First-principles data

Task: estimate the PBEsol result for Ga3P2Sb (I-4m2, #119) ((001) in-plane biaxial strain of +1.6%) (remark: without LO-TO splitting).
Answer: highest zone-center phonon 334 cm-1
Experiment gives Ga3P2Sb (alloy, F-43m) a highest zone-centre phonon of 335 cm⁻¹ (film, Raman scattering).

Q: What does HSE06 give for black orthorhombic CsPbI3 (-1.6% strain applied along the [100] axis)?
A: The lowest optical phonon at the zone centre (negative if imaginary) is 14.88 cm⁻¹.

Task: estimate the WC result for Rb2Na3LiH6 (C2, #5) (remark: doubtful: it includes the strain energy of another functional's geometry).
Answer: formation energy -0.21 eV/atom

Task: estimate the PBEsol result for MgBiO3 (R-3, #148) ((10-10) in-plane biaxial strain of -2%).
Answer: energy relative to the unstrained cell 7.777 meV/atom and mean in-plane stress, positive in tension -4.647 GPa

Task: estimate the PBEsol result for Ti2VW (Fm-3m, #225) (remark: without LO-TO splitting).
Answer: highest zone-center phonon 252 cm-1

Task: estimate the HSE06+D3(BJ) result for HfZrTiSeS5 (Cm, #8) (remark: doubtful).
Answer: electron effective mass 0.61 m_e

Q: What does PBEsol give for Si7C (Amm2, #38) ((010) in-plane biaxial strain of -1%)?
A: The density of states within about 0.2 eV of the Fermi level is 0.124 states/eV per atom, the energy relative to the unstrained cell is 2.048 meV/atom and the mean in-plane stress, positive in tension is -1.903 GPa.

Q: What does r2SCAN give for B2NP (P-4m2, #115) ((001) plane strained biaxially by +2%, remaining dimensions unchanged)?
A: The theoretical smallest direct gap is 0.757 eV.

Task: estimate the r²SCAN+D3(BJ) result for InNbO4 (Cmmm, #65).
Answer: volume 12.3 Å³/atom
Experiment gives InNbO4 (P2/c) a volume of 11.96 Å³/atom (diffraction).

Q: What does PBEsol give for beta-CoAl (under +1.2% shear between [110] and [001])?
A: The lowest optical phonon at the zone centre (negative if imaginary) is 331.5 cm⁻¹.

Q: What does r2SCAN give for B4NAs2Sb (I-42m, #121) (at 0.5 GPa)?
A: The static dielectric constant is 11.4.

Q: What does PET-MAD-S 1.6 (machine-learned potential) give for NaN3 (I4/mcm, #140)?
A: The shear modulus (Hill average) is 16.14 GPa, the Young's modulus (Hill average) is 41.39 GPa, the elastic constant C11 is 61.26 GPa, the elastic constant C12 is 48.71 GPa, the elastic constant C13 is 5.16 GPa and the elastic constant C33 is 55.90 GPa.

Task: estimate the PET-OMat-S (machine-learned potential) result for Li6YLuAs4 (C2/m, #12) ((100) in-plane biaxial strain of +3%) (remark: without LO-TO splitting).
Answer: highest zone-center phonon 417 cm-1

Task: estimate the MACE-MPA-0 (machine-learned potential) result for La6MnZnN2 (I4/mmm, #139).
Answer: formation energy -0.56 eV/atom

Q: What does HSE12 give for MnGa2In6 (P-62m, #189)?
A: The theoretical band gap is 0.00 eV.

Task: estimate the r2SCAN result for SnSeS4 (P2/m, #10) (at 8 GPa).
Answer: theoretical smallest direct gap 1.617 eV

Task: estimate the mBEEF result for TaW2C2 (C2/m, #12).
Answer: density of states within about 0.4 eV of the Fermi level 0.381 states/eV per atom

Q: What does r²SCAN+D3(BJ) give for HgAsP (P3m1, #156)?
A: The volume is 25.0 Å³/atom.

Task: estimate the MACE-MPA-0 (machine-learned potential) result for Sc3CuO6 (P-1) (+1.5% biaxial strain in the (010) plane).
Answer: energy relative to the unstrained cell 4.830 meV/atom and mean in-plane stress, positive in tension 4.520 GPa

Task: estimate the SevenNet-0 (machine-learned potential) result for SrAl4O7 (C2/c) (+1% uniaxial strain along [010]).
Answer: energy relative to the unstrained cell 0.655 meV/atom and uniaxial stress, positive in tension 1.564 GPa

Q: What does PBEsol give for Cs2LiIrBr6 (P-3m1)?
A: The electron effective mass is 1.08 m_e.

Q: What does r2SCAN give for SrHg2In2 (I4/mmm, #139)?
A: The volume is 27.2 Å³/atom.

Task: estimate the HSE06 result for Au4Ag3 (I4/mmm, #139).
Answer: formation energy -0.03 eV/atom

Task: estimate the HSE06 result for CaFeMnGe2 (I-4m2, #119) (remark: without LO-TO splitting).
Answer: highest zone-center phonon 238 cm-1